Calculated properties

Compound & Symmetry & System & Method & Result & measured \\
\hline
HfTa3N6 & P21/m & (013) surface & DFT-r2SCAN & work function φ 4.31 eV & - \\
orthorhombic Au3Ga2Y & Pnma, no. 62 & - & DFT-r2SCAN & mass per unit volume 11.59 g cm⁻³; signed distance to the hull of all other phases (positive above) 16 meV/atom; cohesive energy of the solid 3.92 eV atom⁻¹; N(E_F) 0.28 per eV per atom & - \\
cubic GaLi2Rh & F-43m, no. 216 & - & a learned potential, at 300 K with vibrations, on a structure that the potential relaxed and DFT didn't & finite-temperature volume V at 300 K (MLIP, vibrations included) 13.33 Å³ per atom & volume = 13.72 Å³/atom (diffraction) \\
monoclinic CaTe4Y2 & P2/m, no. 10 & - & r²SCAN+rVV10 & mass per unit volume 5.06 g cm⁻³; signed distance to the hull of all other phases (positive above) 13 meV/atom; cohesive energy of the solid 4.73 eV atom⁻¹ & - \\
hexagonal PdSbSr & P-6m2, no. 187 & - & r²SCAN+rVV10 & heat of formation -1.00 eV atom⁻¹ & - \\
orthorhombic Ag3Dy2RbTe5 & Cmcm, no. 63 & - & r²SCAN+rVV10 & heat of formation -1.03 eV atom⁻¹ & - \\
antiperovskite CInTi3 & - & - & PBEsol+DMFT at 600 K with a fixed double counting, paramagnetic & paramagnetic DMFT band gap 0.0 eV; DMFT mass enhancement 1.26; DMFT electronic specific heat coefficient per formula unit 10.1 mJ/(mol K²); largest equal-time local moment along one axis in DMFT 1.61 μB; maximum persistent local moment μ_loc (one Cartesian component, paramagnetic DMFT) 0.17 μB & - \\
monoclinic HgRb4S3(10-1) slab & Cc, no. 9 & - & DFT-r2SCAN & γ_surf 0.22 J/m2 & - \\